{"compound": "NaSbW2O8", "space_group": "I-4", "method": "MS-B86bl", "hole mass (harmonic mean over directions) [m_e]": 1.253}
{"compound": "BeO", "space_group": "P42/mnm", "system": "+1.2% biaxial strain in the (100) plane", "expt.": "unstrained BeO (P63mc): thermal conductivity = 209 W/(m K) (311 K), thermal conductivity = 272 W/(m K) (300 K, 99.5% BeO); unstrained BeO (bromellite, P63mc): thermal conductivity = 370 W/(m K) (in the basal plane)", "method": "GGA-PBEsol", "lowest optical phonon at the zone centre (negative if imaginary) [cm⁻¹]": 183.8, "mean lattice thermal conductivity at 300 K [W/(m K)]": 192.1, "lattice thermal conductivity across the c axis at 300 K [W/(m K)]": 152.1, "lattice thermal conductivity along the c axis at 300 K [W/(m K)]": 272.1, "mean lattice thermal conductivity at 300 K with a single isotope of each element [W/(m K)]": 193.9}
{"compound": "V2Cr3", "space_group": "No. 139", "system": "-0.5% biaxial strain in the (110) plane", "method": "r²SCAN", "strain normal to the (110) plane [%]": 0.561}
{"compound": "Ge2TeSe6", "space_group": "C2/m", "method": "rVV10", "formation energy [eV per atom]": -0.04}
{"compound": "SrPtAs2O8", "space_group": "No. 12", "method": "r2SCAN+D3(BJ)-ATM", "remark": "doubtful", "electron effective mass [electron masses]": 1.61}
{"compound": "Au2CdSiSeTe3", "space_group": "No. 8", "method": "r2SCAN+rVV10+SOC", "calculated band gap [eV]": 0.32}
{"compound": "Ruddlesden-Popper Ba2SnO4", "system": "+0.5% uniaxial strain along [001]", "expt.": "unstrained Ba2SnO4 (I4/mmm): volume = 16.17 Å³/atom (diffraction)", "method": "mBEEF", "volume [Å³ per atom]": 16.6}
{"compound": "ordered Ta1.5Nb0.5C", "space_group": "No. 6", "method": "N12", "volume [Å³ per atom]": 13.5}
{"compound": "Cs2YbCl4", "space_group": "No. 139", "system": "-0.75% biaxial strain in the (001) plane", "method": "r2SCAN50", "calculated band gap [eV]": 6.91}
{"compound": "HfPbSe3Te", "space_group": "P3m1", "system": "+2.4% biaxial strain in the (0001) plane", "method": "HSE06+D3(BJ)", "volume [Å³ per atom]": 26.7}
{"compound": "Mg4AuGa", "space_group": "No. 97", "method": "PET-OMat-S (machine-learned potential)", "bulk modulus [GPa]": 55}
{"compound": "YCuSeTe", "space_group": "No. 166", "system": "on the lattice of LaCuSeTe", "method": "GGA-PBEsol", "calculated smallest direct gap [eV]": 0.885}